Simulation summary

## tetragonal PbHg4Se5 (I-4m2, tetragonal)
r2SCAN results
computed E_g^dir: 0.155 eV

## monoclinic BaScAgSe3 (P21/m, monoclinic), -0.8% biaxial strain in the (001) plane
PBEsol results
harmonic average of the effective mass of holes over crystal directions: 0.384 m_0
E_strained − E_unstrained: 0.798 meV atom⁻¹
mean in-plane normal stress in the tension-positive convention: -0.581 GPa

## rhombohedral CaFeSb2O6 (R3, rhombohedral)
PBEsol+DMFT results
largest local d moment surviving at long times in the paramagnet: 3.854 μ_B
largest instantaneous d-shell magnetic moment: 3.875 μ_B

## tetragonal LaY2Co2B2O3 (I4/mmm, tetragonal), -0.5% biaxial strain in the (001) plane
rMS-RPBEl results
density of states within about 0.2 eV of the Fermi energy: 0.289 states/eV per atom

## orthorhombic IrIn2 (Fddd, orthorhombic), -1.5% biaxial strain in the (001) plane
r2SCAN results
a: 5.279 Å
lattice parameter b: 9.747 Å
c-axis lattice parameter: 18.29 Å
density: 11.91 g/cm^3
avg. NN distance r_NN: 2.724 Å
min. In–1NN distance: 2.699 Å

## hexagonal Ne (P63/mmc, hexagonal), at 8 GPa
HSE06+D3 results
a: 2.557 Å
c-axis lattice parameter: 4.183 Å
density: 2.829 g/cm^3
avg. NN distance r_NN: 2.557 Å
⟨d⟩ from the Ne site to its 12 NNs: 2.559 Å
expt.: Ne (solid, Fm-3m) at ambient pressure: density = 1.446 g/cm³ (20 K)

## orthorhombic CAuClSe (Cmcm, orthorhombic)
HSE06+BSE results
E_b^exc of the direct-exciton ground state: 1.248 eV
E_opt (first bright exciton): 2.111 eV

## tetragonal Zr2WC2 (P4/mbm, tetragonal)
LDA+SOC results
density of states within about 0.2 eV of the Fermi energy: 0.243 states/eV per atom

## hexagonal ScSb (P63/mmc, hexagonal), started as wurtzite
SevenNet-0 (machine-learned potential) results
Voigt–Reuss–Hill shear modulus: 8.82 GPa
Hill-averaged Young's modulus: 25.08 GPa
energy difference ΔE vs. the rock salt (B1) structure: 188.0 meV atom⁻¹
ν_H: 0.421

## cubic Ag3AsSe4 (P-43m, cubic)
PBEsol results
E_f: 0.00 eV/atom

## Zr3S2Se4 (P3m1)
mBEEF results
harmonic average of the effective mass of holes over crystal directions: 0.320 m_0

## Pt3AgAu (P1)
PET-MAD-S 1.6 (machine-learned potential) results
transverse elastic wave velocity in the polycrystal: 1.589 km/s
Debye temperature Θ_D from the average sound velocity: 211.7 K

## LaInSe3 (R3m)
PET-OMAD-S+D3(BJ) (machine-learned potential) results
bulk elastic modulus: 44 GPa

## GdMn2Si2 (I4/mmm), +0.8% biaxial strain in the (001) plane
PBEsol results
magnetic moment per atom: 2.07 μB/atom
expt.: unstrained GdMn2Si2 (tetragonal ThCr2Si2-type, I4/mmm): saturation moment per atom = 0.9 μB (5 K, vibrating sample magnetometry)

## orthorhombic V2WSi6 (C222, orthorhombic)
HSE06 results
density of states within about 0.2 eV of the Fermi energy: 0.252 states/eV per atom
Voigt–Reuss–Hill shear modulus: 178.0 GPa
Hill-averaged Young's modulus: 417.8 GPa
ν_H: 0.174
isotropic aggregate V_P: 8.270 km/s
transverse elastic wave velocity in the polycrystal: 5.196 km/s

## rhombohedral LaCuF6 (R-3m, rhombohedral)
HSE06 results
computed electronic band gap: 3.40 eV